Calculated properties

Within MACE-MPA-0 (machine-learned potential), CdCuSSe (space group Pmm2) is found to have a G_Hill of 13.52 GPa, an E_VRH of 37.46 GPa, a νH of 0.385, an isotropic aggregate VP of 3.769 km/s, a transverse wave speed cT in a polycrystalline solid of 1.629 km/s and a Debye temperature from elastic wave velocities of 191.6 K. Within LDA, Nd2PdO4 (space group I4/mmm) is found to have a density of states within about 0.2 eV of the Fermi energy of 2.806 states/eV per atom, a spin polarisation in the vicinity of the Fermi level of 97.45 % and a maximum site-projected spin moment of 2.867 μB. CoCuSbP (space group P3m1) (+1% biaxial strain in the (11-20) plane) was studied in GGA-PBE, where its density of states within about 0.2 eV of the Fermi energy equals 0.536 states/eV per atom, its average electron speed at the Fermi level equals 4.987 10⁵ m/s, its strain energy equals 1.253 meV/atom and its mean in-plane stress (negative in compression) equals 1.305 GPa. Ba2ZrTiO6 (space group Fm-3m) was studied in GGA-PBE, where its E − E(P4mm) equals 4.90 meV/atom. Ca3Mn2O7 (space group Cmcm) (-1.2% biaxial strain in the (001) plane) was studied in GGA-PBEsol, where its length of lattice vector a equals 18.72 Å, its b lattice parameter equals 5.259 Å, its lattice parameter c equals 5.260 Å, its mass per unit volume equals 4.387 g/cm³, its mean distance to the closest neighbouring atom equals 1.965 Å and its minimum first-shell distance around Mn equals 1.859 Å. In the lab, Ca3Mn2O7 (Cmcm) shows a = 19.37, b = 5.27, c = 5.27 Å (diffraction, on the paper's own axes). Within PBE0, GeSi3 (space group R3m) (+2.4% biaxial strain in the (0001) plane, other dimensions held) is found to have a calculated band gap of 1.69 eV. MgGe2ZrO5 (space group P3m1) (+1.5% biaxial strain in the (0001) plane, other dimensions held) was studied in r2SCAN+rVV10 (remark: doubtful), where its electron band mass equals 0.76 m_0. O3-potassium chromium disulfide was studied in r²SCAN, where its magnetization M equals 0.75 Bohr magnetons per atom. Within GGA-PBE, NbV (space group Cmmm) (-1.2% biaxial strain in the (010) plane) is found to have a density of states within about 0.2 eV of the Fermi energy of 1.540 states/eV per atom, an average electron speed at the Fermi level of 4.120 10⁵ m/s, a strain energy of 3.036 meV/atom and a mean in-plane stress (negative in compression) of -2.687 GPa. ZrPt3Se8 (space group P2/m) (+1.6% biaxial strain in the (001) plane) was studied in vdW-DF (remark: doubtful: it relaxed to a cell whose proportions differ from the given one's by over 8%), where its volume per atom equals 26.5 Å3/atom. Within vdW-DF-cx, HfTe2 (space group P-3m1) is found to have a lowest zone-center optical phonon frequency (negative if imaginary) of 99.44 cm^-1. CdSnSi2O6 (space group C2/c) was studied in GGA-PBEsol, where its calculated band gap equals 2.99 eV. Within GGA-PBE, HfTaNbC3 (space group P-3m1) (P-3m1 order with 33% unlike pairs) is found to have a calculated band gap of 0.00 eV. Within GGA-PBE, AlGaNP (space group Pc) is found to have a length of lattice vector a of 5.857 Å, a b lattice parameter of 7.048 Å, a lattice parameter c of 6.086 Å, a mass per unit volume of 3.746 g/cm³, a mean distance to the closest neighbouring atom of 2.059 Å and a conventional unit cell angle β of 90.03 deg. SiGe (space group Cm) was studied in GGA-PBE, where its length of lattice vector a equals 13.17 Å, its b lattice parameter equals 3.970 Å, its lattice parameter c equals 9.716 Å, its mass per unit volume equals 3.785 g/cm³, its mean distance to the closest neighbouring atom equals 2.407 Å and its conventional unit cell angle β equals 119.5 deg. lanthanum gadolinium oxide (LaGdO3) (space group P3m1) was studied in LDA, where its magnetization M equals 1.40 Bohr magnetons per atom.